Ba2MgSeO6 (Fm-3m) by DFT (PBEsol) -> effective mass of electrons 0.28 m0
C34H20F4O2 (P-1) by r2SCAN+rVV10 (remark: doubtful) -> effective mass of electrons 3.03 m0
Tl<sub>2</sub>TeS<sub>4</sub> (C2/m) by r2SCAN+D3(BJ) -> effective mass of electrons 0.37 m0
Ga<sub>2</sub>S<sub>3</sub> (I4<sub>1</sub>md) by mTASK -> effective mass of electrons 0.66 m0
Ca<sub>2</sub>Ga<sub>2</sub>O<sub>5</sub> (Ima2), ε<sub>biax</sub> = +1% in the (001) plane by DFT (PBEsol) -> effective mass of electrons 0.30 m0
Cu<sub>2</sub>InAlO<sub>4</sub> (P2/m) by DFT (PBEsol) -> effective mass of electrons 0.57 m0
Sc<sub>3</sub>GaAl<sub>3</sub>N<sub>7</sub> (R3m), uniaxially strained by -1% along [1-100] by r2SCAN meta-GGA (remark: doubtful) -> effective mass of electrons 0.47 m0
KTlI<sub>2</sub> (R-3m), at 6 GPa by HSE06 hybrid DFT (remark: doubtful) -> effective mass of electrons 0.63 m0
RbKC2O2 (Cmcm), -3% uniaxial strain along [010] by TASK -> effective mass of electrons 0.73 m0
Rb<sub>2</sub>PdF<sub>3</sub>I (Amm2) by r2SCAN meta-GGA -> effective mass of electrons 1.08 m0
HgAl<sub>2</sub>O<sub>4</sub> (P-42m) by r2SCAN meta-GGA -> effective mass of electrons 0.32 m0
quartz-type GeO<sub>2</sub> by MGGAC -> effective mass of electrons 0.42 m0
double perovskite Sr<sub>2</sub>AlNbO<sub>6</sub>, uniaxially strained by +2.4% along [111] by DFT (PBEsol) (remark: doubtful: the result may have an error that comes from the set-up or the analysis) -> effective mass of electrons 0.86 m0
CsNa<sub>2</sub>P (Pmmn) by SCAN+rVV10 -> effective mass of electrons 0.17 m0
CdInGaGeN<sub>4</sub> (I-4), uniaxially strained by -1% along [100] by DFT (PBEsol) -> effective mass of electrons 0.09 m0
CO<sub>2</sub> phase III, at 4 GPa by rev-vdW-DF2 -> effective mass of electrons 1.31 m0
wurtzite ZnS, [1-100], [11-20] shear strain component = +3.6% by DFT (PBEsol) -> effective mass of electrons 0.17 m0; vs observed: unstrained ZnS (P63mc): electron mass 0.28 m_e (experimental value quoted from Madelung's 1992 compilation)
PbHg<sub>2</sub>MgTe<sub>4</sub> (R3m) by DFT-LDA -> effective mass of electrons 0.10 m0
Mg<sub>4</sub>S<sub>2</sub>SeTe (P-4m2) by DFT (PBEsol) -> effective mass of electrons 0.24 m0
Cs<sub>6</sub>AgAuS<sub>2</sub> (P-6m2) by AM05 -> effective mass of electrons 0.59 m0
SnC2O4 (C2/c), -1% biaxial strain in the (001) plane by vdW-DF-cx (remark: doubtful) -> effective mass of electrons 4.06 m0
BeSe (P-3m1), at the lattice parameters of BeS by rev-vdW-DF2 -> effective mass of electrons 0.50 m0
C<sub>4</sub>O<sub>2</sub>S<sub>4</sub> (P2<sub>1</sub>/c), at 1 GPa by r2SCAN+D3(BJ)-ATM -> effective mass of electrons 2.68 m0
gamma-MgH2 (Pbcn), +1.6% uniaxial strain along [010], other dimensions held by r2SCAN meta-GGA -> effective mass of electrons 0.53 m0
PbCdS2 (I-42d), on the lattice of PbZnS2 by HSE06 hybrid DFT -> effective mass of electrons 0.47 m0
ZnTa2O6 (P42/mnm) by WC -> effective mass of electrons 0.91 m0
Li<sub>2</sub>TlGaSe<sub>4</sub> (I-42m), [001], [110] shear strain component = +3% by HSE06 hybrid DFT -> effective mass of electrons 0.17 m0
CsAuSe<sub>2</sub> (P4/mbm), at 2 GPa by TASK -> effective mass of electrons 0.62 m0
HAlSeO<sub>5</sub> (C2/c), at the lattice parameters of HAlSO<sub>5</sub> by HSE06 hybrid DFT -> effective mass of electrons 0.56 m0
rocksaline MgMoN<sub>2</sub> by DFT (PBEsol) -> effective mass of electrons 0.59 m0
pyrite-type SiN<sub>2</sub>, ε<sub>biax</sub> = -2.4% in the (001) plane by optB86b-vdW -> effective mass of electrons 0.72 m0
Mg<sub>4</sub>Sn<sub>3</sub>GeAs<sub>8</sub> (P1), uniaxially strained by +2% along [001] by DFT (PBEsol) -> effective mass of electrons 0.06 m0